compound, space group, system, measured, functional, result
zircon-type GdAsO4, -, -, -, SOGGA, net magnetic moment μ 1.17 Bohr magnetons per atom
YZnSbO, P4/nmm, -, -, PBEsol, single-crystal elastic constant C33 106.0 GPa; single-crystal elastic constant C44 13.72 GPa; ν (Hill average) 0.331; polycrystalline longitudinal sound velocity 4.193 km s⁻¹; shear sound speed (polycrystalline) 2.106 km s⁻¹; elastic Debye temperature θD 264.2 K
hexagonal MoN, P63/mmc, under uniaxial strain of +1.5% in the [0001] direction, "unstrained MoN (P63mc): band gap 0 eV (a metal, no gap)", HSE12, calculated VBM–CBM gap 0.00 eV
TaNi5, P-62m, -3% uniaxial strain along [0001], -, r2SCAN+SOC, cell volume per atom 11.3 Å³ per atom